| Crystal | Space group | System | Method | Remark | Result | experiment |
|---|---|---|---|---|---|---|
| SnGeSi4 | P3m1 | - | DFT (PBEsol) | without LO-TO splitting | highest zone-center phonon 479 cm-1 | - |
| RhNiAl₂ | Fm3̄m, cubic | - | r2SCAN meta-GGA | - | bulk modulus 193 GPa | - |
| NiAs-type magnesium selenide | - | (0001)-plane biaxial strain: +3% | MACE-MPA-0 (machine-learned potential) | - | energy relative to the unstrained cell 15.84 meV/atom; mean in-plane stress, positive in tension 3.819 GPa | - |
| SrAu₂AgAl₂ | C2/m, monoclinic | - | HSE06 hybrid DFT | - | calculated band gap 0.0 eV | - |
| Cr₃Mo₂WB₆ | C2, monoclinic | - | HSE06 hybrid DFT | - | volume 9 Å³/atom | - |
| Mg₂Y₃In | P3̄m1, trigonal | - | PET-OMAD-S (machine-learned potential) | - | bulk modulus 46 GPa | - |
| Y₂ScNa₃O₆ | C2/m, monoclinic | - | r2SCAN meta-GGA | - | density 4.104 g/cm³; mean distance to the nearest neighbour 2.247 Å; lattice constant a 5.753 Å; lattice constant b 9.974 Å; lattice constant c 5.790 Å; β of the conventional cell 109.2 ° | - |
| Mg₂LiCuV₂O₈ | Amm2, orthorhombic | - | r2SCAN meta-GGA | - | formation energy -2.5 eV/atom | - |
| TiNiCu₂ | P4/nmm, tetragonal | - | MACE-MPA-0 (machine-learned potential) | - | lowest optical phonon at the zone centre (negative if imaginary) 80.85 cm⁻¹ | - |
| AuZnGa | P6̄2m, hexagonal | - | r2SCAN meta-GGA | - | density 11.03 g/cm³; mean distance to the nearest neighbour 2.643 Å; lattice constant a 7.254 Å; lattice constant c 3.292 Å; mean distance from the Au site to its 11 nearest neighbours 2.825 Å | - |
| Mg₄Si₃GeN₈ | P1, triclinic | [010] axis strained uniaxially by +2.4% | DFT (PBEsol) | - | energy relative to the unstrained cell 4.460 meV/atom; uniaxial stress, positive in tension 5.523 GPa | - |
| YScZn₆ | P4/mmm, tetragonal | - | HSE06 hybrid DFT | - | density of states within about 0.2 eV of the Fermi level 0.285 states/eV per atom; shear modulus (Hill average) 41.07 GPa; Young's modulus (Hill average) 104.2 GPa; elastic constant C11 137.3 GPa; elastic constant C12 36.93 GPa; elastic constant C13 54.89 GPa | - |
| gallium nitride | P4₂/mnm, tetragonal | - | LAK | - | volume 12 Å³/atom | GaN (P63mc): volume = 11.52 Å³/atom (diffraction) |
| InGa₄P₂As₃ | R3m, rhombohedral | at 4 GPa | r2SCAN meta-GGA | without LO-TO splitting | highest zone-center phonon 396 cm-1 | - |
| Li₂HfZnIn₂ | I4mm, tetragonal | - | PET-OMAD-S (machine-learned potential) | - | bulk modulus 53 GPa | - |
| Sc₃Ti₃In₂ | Amm2, orthorhombic | - | DFT (PBEsol) | - | volume 20 Å³/atom | - |